According to HSE06, zinc diselenide in P6<sub>3</sub>/mmc has a calculated band gap of 0.00 eV.
According to HSE06, tetragonal BaTiO3 in P4mm (+1% uniaxial strain along [100]) has a calculated band gap of 3.25 eV. In the lab, unstrained BaTiO3 (perovskite, P4mm) shows a band gap of 3.3 eV (approximate).
At the LDA level, an atomically thin sheet of BiSbTe<sub>3</sub> shows a calculated band gap of 0.73 eV.
According to rev-vdW-DF2, CN<sub>2</sub>Ta<sub>3</sub> in Amm2 (+1.5% uniaxial strain along [010]) has a calculated band gap of 0.00 eV.
According to HSE06@PBE, Sn2Ge2SeTe3 in Cm (+1.6% uniaxial strain along [001], other dimensions held) has a calculated band gap of 0.64 eV.
At the GW (G0W0 from PBE) level, AsGa<sub>2</sub>P in Pmn2<sub>1</sub> shows a calculated band gap of 1.57 eV. As measured, AsGa2P (alloy, F-43m) has a band gap of 2.0 eV (300 K).
According to HSE06@PBE, 19H-silicon carbide in P3m1 has a calculated band gap of 2.91 eV. In the lab, SiC (α (hexagonal), P63mc) shows a band gap of 2.9 eV.
At the WC level, NaReO4 in I41/a (+2.4% biaxial strain in the (001) plane) shows a calculated band gap of 3.61 eV.
At the r2SCAN level, cesium silver bismuth chloride double perovskite in Fm-3m (-3.6% biaxial strain in the (111) plane) shows a calculated band gap of 2.07 eV. Experiment gives unstrained Cs2AgBiCl6 (elpasolite (double perovskite), Fm-3m) a band gap of 2.77 eV (powder, indirect).
According to PBE, CuOTeV in P4/nmm has a calculated band gap of 0.00 eV.
At the GW (G0W0 from PBEsol) level, zinc-blende HfC in F-43m shows a calculated band gap of 0.65 eV.
At the PBE level, Ag<sub>2</sub>Al<sub>3</sub> in P-3m1 (-1.5% uniaxial strain along [0001]) shows a calculated band gap of 0.00 eV.
At the PBE level, MnP-type NiSi in Pnma (-0.8% biaxial strain in the (001) plane) shows a calculated band gap of 0.00 eV. Measurements on unstrained NiSi (Pnma) find a band gap of 0 eV (metallic, no gap).
According to PBE, BaMnSb2 in I4/mmm (+1.8% shear strain between [110] and [001]) (remark: not the ground state) has a calculated band gap of 0.00 eV.
According to PBE+D3, wurtzite magnesium telluride in P6<sub>3</sub>mc (+2.4% uniaxial strain along [0001]) has a calculated band gap of 2.40 eV. In experiments on unstrained MgTe (β, wurtzite, P63mc), the band gap is 3.49 eV (direct).
According to vdW-DF-cx, InGa3S4 in P3m1 (-1% biaxial strain in the (0001) plane) has a calculated band gap of 1.55 eV.